First-principles data

## MoO2Br2 (space group Cc)
vdW-DF3-opt2 results
formation energy: -1.38 eV/atom
experimental value: MoO2Br2 (phase not stated): formation enthalpy -150.4 kcal/mol (298 K)

## MnZnAs (space group P4/nmm)
DFT-r2SCAN results
formation energy: -0.24 eV/atom

## SbCl3F2 (space group I4)
r2SCAN+D4 results
net magnetic moment: 0.00 μB/atom

## YNiO3 (space group R-3)
r2SCAN+U results
calculated least direct gap: 0.56 eV

## LiBeBO3 (space group P1)
r2SCANh results
calculated band gap: 8.26 eV

## Ta4CoSi (space group P4/mcc)
DFT-r2SCAN results
bulk modulus: 228 GPa

## BaAs2O6 (space group P-31m)
r2SCAN+rVV10 results
density: 5.27 g/cm³
energy above competing phases: -59 meV/atom
cohesive energy: 4.80 eV/atom

## RuP2O7 (space group P21)
DFT-r2SCAN results
volume: 12.8 Å³/atom

## Mn5O8 (space group C2/m)
DFT-PBE results
density: 4.90 g/cm³
energy above competing phases: -16 meV/atom
cohesive energy: 5.09 eV/atom
states at Fermi level: 0.05 per eV per atom
experimental value: density 4.85 g/cm³ (monoclinic, 293 K)

## gamma-MnO(OH) (space group P21/c)
r2SCAN+U+rVV10 results
density: 4.34 g/cm³
energy above competing phases: -30 meV/atom
experimental value: density 4.3 g/cm³ (manganite, specific gravity)

## AuTeI (space group P21/c)
r2SCAN+rVV10 results
density: 7.38 g/cm³
energy above competing phases: 47 meV/atom
cohesive energy: 2.67 eV/atom

## Ni6V2O11 (space group R-3)
r2SCAN+U results
net magnetic moment: 0.00 μB/atom

## anticotunnite Li2O
DFT-r2SCAN results
density: 2.19 g/cm³
energy above competing phases: 89 meV/atom
cohesive energy: 3.89 eV/atom
experimental value: Li2O (Fm-3m): density 2013 kg/m³ (298 K), cohesive energy 278.83 kcal/mol (single crystal, atomization enthalpy at 298.15 K)

## Cs2ZnSn (space group Pmma)
DFT-r2SCAN results
net magnetic moment: 0.00 μB/atom

## BaLaScO4 (space group Cmcm)
DFT-PBE results
net magnetic moment: 0.00 μB/atom

## BaIn2O4 (space group Fd-3m)
DFT-r2SCAN results
calculated least direct gap: 2.36 eV
experimental value: BaIn2O4 (monoclinic, P21/c): band gap 2.8 eV (powder, diffuse reflectance)

## Cs7PTe2 (space group P63/mmc)
DFT-PBE results
net magnetic moment: 0.00 μB/atom

## DyBS3 (space group R-3)
DFT-HSE06 results
remark: 4f levels left out
calculated least direct gap: 2.78 eV

## NiMnS2 (space group R3m)
r2SCAN+rVV10 results
net magnetic moment: 0.75 μB/atom

## GdCl3 (space group Cmcm)
DFT-r2SCAN results
calculated band gap: 3.39 eV

## Ca4MnO5 (space group Cm)
r2SCAN+U results
volume: 13.8 Å³/atom

## CdTcBr6 (space group P312)
r2SCAN+rVV10 results
largest atomic moment: 2.17 μB
magnetisation: 0.00 T
lead of parallel spins over the best other order: -18 meV per magnetic atom

## YCo4Ge2 (space group P42/mnm), double counting: fixed, kelvin: 600
PBEsol+DMFT at 600 K with a fixed double counting results
magnetic ions' share of the states at the poorer edge of the gap by DMFT, taken as 0 if there is no gap or a wide band sets it: 0.0 %

## K2Na3Cd5O5F5 (space group P4mm)
DFT-HSE06 results
calculated band gap: 1.38 eV

## K10Nb10V6O45 (space group P-3m1)
r2SCAN+rVV10 results
calculated least direct gap: 2.05 eV

## TiNi4Zn (space group Amm2)
DFT-PBE results
formation energy: -0.35 eV/atom

## U4Se3S5 (space group Pm)
DFT-r2SCAN results
density: 8.49 g/cm³
energy above competing phases: 9 meV/atom
cohesive energy: 5.43 eV/atom

## T-La2CuO4 (space group I4/mmm)
DFT-r2SCAN results
density: 7.14 g/cm³
energy above competing phases: 29 meV/atom
cohesive energy: 6.15 eV/atom
experimental value: La2CuO4 (Cmce): density 7.03 g/cm³ (single crystal, annealed in N2)

## LiFeO2 (space group Pna21)
DFT-r2SCAN results
density: 3.60 g/cm³
energy above competing phases: -71 meV/atom
cohesive energy: 4.91 eV/atom
experimental value: LiFeO2 (cubic, Fm-3m): density 4.368 g/cm³ (single crystal)

## Ti2Tl2C (space group P63/mmc)
DFT-r2SCAN results
formation energy: -0.46 eV/atom

## FeSi4P4 (space group P1)
r2SCAN+rVV10 results
volume: 15.8 Å³/atom

## La2Pt2Bi (space group P4/mbm)
DFT-PBE results
formation energy: -1.09 eV/atom